Simulation summary

Formula  Space group  Case  Functional  Volume per atom [Å³ per atom]  experiment
In2AlGaP3As  Amm2  -  PET-OMat-S+D3(BJ) (machine-learned potential)  23.4  -
BN  Fmm2  -3.6% biaxial strain in the (010) plane  rev-vdW-DF2  8.3  unstrained BN (F-43m): volume = 5.91 Å³/atom (diffraction)
rock-salt yttrium phosphide  Fm-3m  -  MACE-MPA-0 (machine-learned potential)  22.8  volume = 22.57 Å³/atom (diffraction)
strontium titanate  P3m1  -  DFT (PBEsol)  12.3  SrTiO3 (Pm-3m): volume = 11.91 Å³/atom (diffraction)
SnGeO4  Cmmm  [001] axis strained uniaxially by +1%  PET-MAD-S 1.6 (machine-learned potential)  10.7  -
Si5Ge3  P-43m  at 0.5 GPa  PET-MAD-S 1.6 (machine-learned potential)  20.9  -
PbSbS2Br  C2/m  [100] axis strained uniaxially by +1%  WC  28.2  -
Li2NiW2O8  P-1  -  DFT (PBE)  10.6  volume = 10.34 Å³/atom (diffraction)
NiCu7  C2/m  +2.4% equibiaxial strain in (001)  GFN1-xTB (tight binding)  14.0  -
hcp Re  P63/mmc  -  DFT (PBE)  14.9  volume = 14.71 Å³/atom (diffraction)
Hf3TiC4  Pmmm  +2% biaxial strain in the (001) plane  DFT (PBEsol)  12.0  -
Zn5S3Se2  R3m  -  Stillinger-Weber (force field)  21.0  -
SrPbRu2O6  Pmma  Pmma order with 67% unlike pairs  DFT (PBE)  12.5  -
Au2ClBr  Amm2  -  DFT (PBEsol)  20.8  -
TiMo2SnS8  C2/m  [100] axis strained uniaxially by +0.75%  MACE-MPA-0 (machine-learned potential)  20.7  -
palladium diselenide  Pa-3  +4.5% equibiaxial strain in (001)  rVV10  22.1  unstrained PdSe2 (Pbca): volume = 21.20 Å³/atom (diffraction)
SrCaTe2  R-3m  -  DFT-LDA  32.5  -
Co3Au3Sn2  Amm2  [100] axis strained uniaxially by -2%  MACE-MPA-0 (machine-learned potential)  17.2  -
hexagonal Na3P  P63/mmc  -  DFT (PBE)  23.9  volume = 23.32 Å³/atom (165 K, diffraction)
Cu2InGaO4  P2/m  [100] axis strained uniaxially by -1%  PET-MAD-S 1.6 (machine-learned potential)  12.2  -
α-titanium  -  under 12 GPa  MEAM (force field)  16.1  Ti (P63/mmc) at ambient pressure: volume = 17.66 Å³/atom (diffraction)
Pb3Zr2SnO9  P4mm  -  DFT (PBEsol)  14.2  -
MnAl4  Im-3m  -  DFT (PBEsol)  17.3  -
VNbO4  Pmmm  +1% biaxial strain in the (001) plane  DFT (PBE)  11.3  -